Simulation summary

Li5O5Ta in C2/m, monoclinic, -0.8% uniaxial strain along [100] by DFT-PBE (remark: doubtful) -> hole mass (harmonic mean over directions) 1.836 m_e
Ti2Si3C5 in P3m1, +2.4% uniaxial strain along [1-100] by DFT-PBEsol -> calculated band gap 0.9 eV
BeCdSi2P4 in I-4, at 8 GPa by DFT-PBE -> lattice constant a 5.249 Å, lattice constant c 10.26 Å, density 3.542 g/cm³, mean distance to the nearest neighbour 2.204 Å, shortest distance from P to its first shell of neighbours 2.146 Å, longest distance from P to its first shell of neighbours 2.452 Å
AuLiSb in P-43m, cubic by DFT-PBEsol (remark: doubtful: it includes the strain energy of another functional's geometry) -> energy relative to the F-43m order 96.47 meV/atom
GeP2Pb in P3m1, trigonal by r2SCAN+D3(BJ) -> formation energy 0.1 eV per atom
Ga3InSe4 in P3m1, trigonal by PBE+D3(BJ) -> mean electron effective mass 0.09 electron masses
Ruddlesden-Popper MnO4Sr2, -2% uniaxial strain along [110] by PET-OMat-S (machine-learned potential) -> volume 13 Å³ per atom [measured: unstrained MnO4Sr2 (I4/mmm): volume = 12.80 Å³/atom (diffraction)]
H2KNaTe2 in Pm, monoclinic by r2SCANh -> calculated smallest direct gap 3.270 eV
Cl5INa6 in Cmmm, orthorhombic, +0.5% biaxial strain in the (001) plane by PET-MAD-S 1.6 (machine-learned potential) -> volume 24 Å³ per atom
GeO4Ti in Cmmm, orthorhombic, on the lattice of SnGeO4 by DFT-PBE (remark: doubtful) -> mean electronic relative permittivity 6.684
211 MAX phase AlCV2 by PET-MAD-S 1.6 (machine-learned potential) -> volume 12 Å³ per atom
sulvanite-type Cu3NbS4, -1% uniaxial strain along [001] by MACE-MPA-0 (machine-learned potential) -> lowest optical phonon at the zone centre (negative if imaginary) 76.90 cm⁻¹
MoP in P63/mmc, hexagonal, +1.5% biaxial strain in the (10-10) plane by DFT-PBEsol -> density of states within about 0.2 eV of the Fermi level 0.440 states/eV per atom, energy relative to the unstrained cell 8.804 meV/atom, mean in-plane stress, positive in tension 6.768 GPa
Ge2O8SnTi in Cmmm, orthorhombic by SevenNet-0 (machine-learned potential) -> volume 11 Å³ per atom
HfN2W in P-6m2, hexagonal by SCAN -> density of states within about 0.2 eV of the Fermi level 0.190 states/eV per atom, mean Fermi velocity 2.897 10⁵ m/s
O8Si3Sn in C2/m, monoclinic by DFT (LDA) -> mean electron effective mass 0.35 electron masses
Ge3S2Se2Te2 in C2/m, monoclinic by rev-vdW-DF2 -> mean distance from the Ge site to its 6 nearest neighbours 2.680 Å
rock-salt PbTe in Fm-3m by DFT (LDA) (remark: without LO-TO splitting) -> highest zone-center phonon frequency 25 cm⁻¹ [measured: highest zone-centre phonon = 31.69 cm⁻¹ (300 K, zone-centre TO phonon)]
MgZnO2 in R-3m, +3% uniaxial strain along [0001] by optB88-vdW -> volume 10 Å³ per atom
RbCu4Te3 in P4/mmm, +1.5% biaxial strain in the (001) plane by DFT-r2SCAN -> strain normal to the (001) plane -2.097 %
Al3As5Ga3P in P3m1, trigonal by PET-OMat-S (machine-learned potential) -> shear modulus (Hill average) 40.53 GPa, Young's modulus (Hill average) 100.7 GPa, elastic constant C11 126.0 GPa, elastic constant C12 38.64 GPa, elastic constant C13 30.31 GPa, elastic constant C33 135.3 GPa
CGe3Si6Sn2 in Cm, monoclinic by PET-MAD-S 1.6 (machine-learned potential) -> volume 21 Å³ per atom
LiNaO6Ta2 in R32, rhombohedral, +4.5% uniaxial strain along [1-100] by DFT-PBE -> mean transverse strain -0.682 %
Ba2O6VW in Fm-3m, cubic by DFT-r2SCAN -> largest spin moment on one atom 2.350 μB
cristobalite-type AlO4P in I-4, tetragonal by BLYP -> hole mass (harmonic mean over directions) 3.270 m_e, shear modulus (Hill average) 24.79 GPa, Young's modulus (Hill average) 54.70 GPa, elastic constant C11 73.04 GPa, elastic constant C12 -27.40 GPa [measured: AlO4P (berlinite, P3121): shear modulus = 33 GPa (single crystal, 298 K, isotropic average)]
Al2AsSb in P4/mmm, tetragonal, at 2 GPa by TPSS -> volume 21 Å³ per atom
Ga6P5As in Pmm2, +1.6% biaxial strain in the (100) plane by GFN1-xTB (tight binding) -> energy relative to the unstrained cell 4.850 meV/atom, mean in-plane stress, positive in tension 2.112 GPa
CrO5TlV in Pmn21, orthorhombic by PBE+U -> largest spin moment on one atom 2.080 μB
Ge5SiN8 in F-43m by r2SCAN+rVV10 -> calculated smallest direct gap 2.310 eV
rutile TiO2 in P42/mnm by RPBE -> volume 11 Å³ per atom [measured: volume = 10.41 Å³/atom (diffraction)]
Cu2LiZn in P4/mmm, tetragonal by SevenNet-l3i5 (machine-learned potential) -> volume 13 Å³ per atom
Hf2S8SnZr in P2/m, monoclinic, +1.2% biaxial strain in the (001) plane by PBE+D3(BJ) -> energy relative to the unstrained cell 2.616 meV/atom, mean in-plane stress, positive in tension 1.742 GPa